Ca4Ti3O10 [Pbca] | r²SCAN | theoretical density 3.88 g/cm³ | energy above the lowest-energy combination of other phases 7 meV per atom | energy of cohesion 6.40 eV/atom
intermetallic FeAl [P4/mmm] | r²SCAN | largest local moment 2.26 μB | magnetisation μ0M 0.00 T | magnitude of the spin polarisation P at the Fermi energy 0.00 % | energy gain of the FM state over the most stable alternative spin configuration -176 meV per magnetic atom [expt.: FeAl (Pm-3m): ordered moment = 0 μB (for Fe)]
copper tantalum niobium sulfide (Cu15TaNb4S20) [P-42m], (201) surface plane | r²SCAN (remark: perhaps lowered by a distortion) | E_surf 0.63 J/m2
Fe3Ge2O8 [Cmce] | HSE | computed Eg 0.90 eV
intermetallic ScNbMnAl3 [P63mc] | r²SCAN | magnetic moment 0.00 μB/atom
WMo2C2O2 [R-3m] | r²SCAN+rVV10, harmonic | r2SCAN-calculated lowest optical vibrational frequency at Γ (minus sign for imaginary modes) 19 1/cm | highest optical phonon frequency at the Gamma point calculated with r2SCAN without LO/TO splitting 749 1/cm | r2SCAN frequency of the softest cell-doubling mode (imaginary shown as negative) 13 1/cm | largest imaginary phonon frequency (r2SCAN, given as negative, 0 if none) 0 1/cm | r²SCAN maximum phonon frequency ω_max 749 1/cm | mode-averaged phonon frequency ω_avg from the r2SCAN meta-GGA 440 1/cm
Mo2Ni3Si Laves phase | r²SCAN | elastic shear modulus 145 GPa | modulus of elasticity 367 GPa
cesium ruthenium oxide (CsRu3O6) [P21/m] | r²SCAN+U | magnetic moment 0.00 μB/atom
cesium telluride (Cs2Te) [Pnma] | HSEsol | mean atomic volume 50.6 A^3/atom
thallium gadolinium copper oxide (TlGd2CuO4) [P21/m] | r²SCAN+U+rVV10 | elastic shear modulus 25 GPa | modulus of elasticity 64 GPa
GeS2 [Ibam], P at the S position | r²SCAN+rVV10, against HSE06's band edges (remark: relaxed again to an a axis 7% shorter than its try's) | donor level below the CBM 1.84 eV | defect acceptor level above the valence band edge 2.06 eV | deepest defect energy level (above the VBM or below the CBM, whichever is closer) 1.18 eV | defect emission peak energy 1.73 eV | classical barrier for nonradiative carrier capture 2.27 eV
MgAl2MoTe2S4 [R3m] | r²SCAN+rVV10 | mean atomic volume 22.2 A^3/atom